According to r2SCAN+D3(BJ), ordered SnS0.5SeTe0.5 in Pm, monoclinic has a V/N of 27.3 Å³ per atom.
According to SevenNet-0 (machine-learned potential), AlB2-type TiB2 in P6/mmm has a V/N of 8.6 Å³ per atom. When it is measured, the volume is 8.55 Å³/atom (diffraction).
According to DFT (PBEsol), YAgW2O8 in C2/m, monoclinic has a V/N of 12.5 Å³ per atom.
At the DFT (PBE) level, NiAl2In in P2/m shows a V/N of 17.0 Å³ per atom.
According to Vashishta (force field), alpha-cristobalite silicon dioxide in P41212, tetragonal has a V/N of 13.5 Å³ per atom. When it is measured, the volume is 14.40 Å³/atom (338 K, diffraction).
According to SevenNet-l3i5 (machine-learned potential), W2MoSi6 in C222 has a V/N of 13.6 Å³ per atom.
According to SevenNet-l3i5 (machine-learned potential), ordered Hg0.125Zn0.875Se0.875S0.125 in Pm, monoclinic has a V/N of 24.1 Å³ per atom.
According to SevenNet-l3i5 (machine-learned potential), ordered Sc0.4In0.4Al0.2N in Imm2, orthorhombic has a V/N of 11.7 Å³ per atom.
According to SevenNet-l3i5 (machine-learned potential), Sc2TiSiO7 in Cm, monoclinic has a V/N of 12.6 Å³ per atom.
According to DFT (PBEsol), orthorhombic bismuth trisulfide has a V/N of 24.3 Å³ per atom. In experiments on it, the volume is 24.91 Å³/atom (diffraction).
According to DFT (PBE), B4P3N in Pm-3m, cubic has a V/N of 9.1 Å³ per atom.
According to r2SCAN+D3(BJ), CuAu-ordered AlGaAs2 in P-4m2 has a V/N of 22.6 Å³ per atom.
According to PET-MAD-S 1.6 (machine-learned potential), Mg3CdZn4Se8 in P3m1 has a V/N of 24.8 Å³ per atom.
At the DFT (PBEsol) level, HfZrTiN3 in Imm2 shows a V/N of 10.9 Å³ per atom.
At the PET-OMat-S (machine-learned potential) level, ordered Zr0.5Ti0.5O2 in Pc, monoclinic shows a V/N of 11.2 Å³ per atom.
According to rVV10, Al2B2PN3 in P-6m2, hexagonal has a V/N of 12.6 Å³ per atom.